First-principles data

DFT-r2SCAN predicts that HfO2 in the antipolar Pbca structure, dual-substituted on the cation sublattice with 3.12% Lu and 3.12% Ta (0 GPa, Hf30LuTaO64 quasirandom supercell, single configuration) (remark: not checked against measurements) has a computed band gap Eg (counting any defect levels) of 4.2 eV.

HSE06 on r2SCAN+rVV10 geometries predicts that orthorhombic Pca2₁ HfO2 ((111) epitaxial film, -1% biaxial strain, polarization reversal of 32 formula units along the lowest path found without constraints) has a computed band gap Eg (at the transition state) of 6.2 eV.

HSE06 on r2SCAN+rVV10 geometries gives polar orthorhombic (Pca21) Hf0.5Zr0.5O2 with Al on 3.12% of the cation sites and F on 1.56% of the anion sites (zero stress, one Zr16Hf15AlO63F SQS supercell, best unconstrained minimum-energy path found for switching 32 f.u.) a computed band gap Eg (at the transition state) of 5.9 eV.

HSE06 on r2SCAN+rVV10 geometries gives polar orthorhombic (Pca21) ZrO2 with Ti on 18.8% of the cation sites (stress-free, one quasi-random Zr26Ti6O64 cell, uniform polarization reversal with the polar and spacer layers swapping roles) (remark: another path to the same state is lower) a computed band gap Eg (at the transition state) of 4.9 eV.

DFT (LDA) predicts that wz-AlN with a cation-site Lu concentration of 33.3% ((0001) film, equibiaxial strain -2%, one SQS realization, cell contents Al32Lu16N48) (remark: the same calculation in HSE06 missed its lab check) has a computed band gap Eg (counting any defect levels) of 3.2 eV.

DFT-PBEsol gives non-polar orthorhombic (Pbcn) Hf0.5Zr0.5O2 (clamped to the polar phase's (001) plane at -2% biaxial strain, in its own lowest orientation, one quasi-random Hf16Zr16O64 cell) (remark: not checked against measurements) a computed band gap Eg of 4.6 eV.

HSE06 on r2SCAN+rVV10 geometries gives polar orthorhombic (Pca21) HfO2 with Ca on 3.12% of the cation sites and compensating vacancies on 1.56% of the O sites ((111) thin film, in-plane biaxial strain -1%, one Hf31CaO63 quasirandom supercell, homogeneous ferroelectric switching with the path passing through the tetragonal polymorph) a computed band gap Eg (at the transition state) of 5.6 eV.

RPBE//rev-vdW-DF2 gives anti-bixbyite zinc nitride (remark: on a k-mesh that can miss the band edges) a computed band gap Eg of 0.0 eV. Experimentally, Zn3N2 (Ia-3) has an optical gap of 1.28 eV (film, optical transmission).